Simulation summary

Compound	Space group	Case	lab value	Functional	Remark	Result
tetragonal Al$_{2}$RhCo(110) slab	P4/mmm	film thickness 10.4 Å	-	SevenNet-0 (machine-learned potential)	-	surface energy γ 1.97 J/m²
L12 Pt3Pb	Pm-3m	Cd substituting for Pb, 1 in 8	-	PET-OMAD-S (machine-learned potential)	-	energy of substitution -0.54 eV
Si2GeC	P1	neutral C vacancy (site 2 of 3), 36-atom cell, from the pure elements	-	PW91	doubtful: it includes the strain energy of another functional's geometry	defect formation enthalpy ΔH$_{f}$ 1.51 eV
galena (PbS)	Fm-3m	(001) surface, 11.8 Å film	-	DFT (PBEsol)	-	surface energy γ 0.22 J/m²
GeSiO4	Cmmm	(010) surface, 15.3 Å film	-	rSCAN	-	electron affinity χ 5.41 eV
orthorhombic ordered Cd$_{0.25}$Hg$_{0.75}$Te	Pmm2	gallium substitutional on mercury (GaHg) (site 1 of 4), substituted fraction x = 1/12	-	PET-MAD-S 1.6+D3(BJ) (machine-learned potential)	-	energy of substitution -0.49 eV
orthorhombic RuSrO$_{3}$	Imma	-	RuSrO3 (Pnma): ordered moment = 1.4 μB (for Ru, neutron powder diffraction)	r2SCAN meta-GGA	-	density of states within about 0.4 eV of the Fermi energy 0.271 states/eV per atom; spin polarisation near the Fermi level -83.81 %; max. atomic spin moment m$_{s}$ 1.120 μ_B
Ge5SiC2	P3m1	-	-	DFT (PBE)	-	density of states within about 0.4 eV of the Fermi energy 0.127 states/eV per atom
zinc-blende AlP	F$\bar{4}$3m	indium substitutional on aluminum (InAl), substituted fraction x = 1/16	-	DFT (PBEsol)	-	lattice parameter along the a axis 5.495 Å; ⟨d$_{NN}$⟩ (dopant site, 4-fold coordination) 2.516 Å; relative change in volume per atom 1.295 %
CoCu2	I4/mmm	-	-	MACE-MPA-0 (machine-learned potential)	-	Voigt–Reuss–Hill shear modulus 59.03 GPa; VRH-averaged elastic modulus E 156.2 GPa; elastic tensor component C$_{11}$ 259.9 GPa; elastic tensor component C$_{12}$ 73.88 GPa; elastic tensor component C$_{13}$ 118.5 GPa; elastic tensor component C$_{33}$ 187.5 GPa
triclinic ordered Hf$_{0.25}$Zr$_{0.25}$Ti$_{0.5}$N	P$\bar{1}$	vanadium substitutional on titanium, substituted fraction x = 1/8	-	r2SCAN meta-GGA	-	density of states within about 0.4 eV of the Fermi energy 0.402 states/eV per atom
TiCoSi	Pnma	-	-	DFT (PBEsol)	-	density of states within about 0.4 eV of the Fermi energy 0.802 states/eV per atom
trigonal AlIn$_{2}$As$_{2}$Sb(11$\bar{2}$0) slab	P3m1	film thickness 6.5 Å	-	DFT (PBEsol)	-	ionization potential 4.98 eV
orthorhombic Ga$_{3}$PAs$_{2}$	Imm2	-	-	DFT (PBEsol)	-	V/N 21.8 Å^3/atom
orthorhombic ordered Ga$_{0.6}$Al$_{0.4}$P$_{0.2}$Sb$_{0.8}$(100) slab	Imm2	film thickness 8.5 Å	-	DFT (PBEsol)	-	electron affinity χ 4.32 eV
Zr$_{3}$Se$_{2}$S$_{4}$	-	two-dimensional crystal	-	GFN1-xTB (tight binding)	-	theoretical electronic band gap 0.94 eV
monoclinic LiSbSe$_{2}$	Cm	-	-	HSE06@PBE	doubtful: the step to a band edge, which was taken from another method's bands, may not hold here	theoretical electronic band gap 0.37 eV
rhombohedral AgMg	R$\bar{3}$m	-	-	optB88-vdW	-	density of states within about 0.4 eV of the Fermi energy 0.293 states/eV per atom
orthorhombic InCuSe$_{2}$(100) slab	Pmn2$_{1}$	film thickness 8.3 Å	InCuSe2 (I-42d): electron affinity = 4.58 eV	DFT (PBE)	-	electron affinity χ 4.51 eV
hexagonal Rb$_{2}$CO$_{3}$(10$\bar{1}$1) slab	P6$_{3}$/mcm	film thickness 4.1 Å	-	r2SCAN meta-GGA	-	ionization potential 3.71 eV
monoclinic Al$_{6}$Cu(100) slab	C2/m	film thickness 16.8 Å	-	DFT (PBEsol)	-	vacuum work function 4.24 eV
WMoSe4	C2/m	sheet, 2 layers	-	PET-OMAD-S+D3(BJ) (machine-learned potential)	-	cleavage energy 0.92 J/m²
MgS	P63mc	Al substituting for Mg (site 4 of 4), 1 in 24	-	r2SCAN meta-GGA	-	lattice parameter along the a axis 4.006 Å; lattice parameter c 25.97 Å; ⟨d$_{NN}$⟩ (dopant site, 4-fold coordination) 2.306 Å; relative change in volume per atom -0.606 %
trigonal ZrSSe	P3m1	two-dimensional crystal, thickness 1 layer	-	rSCAN	doubtful: it includes the strain energy of another functional's geometry	formation energy per atom -1.69 eV atom⁻¹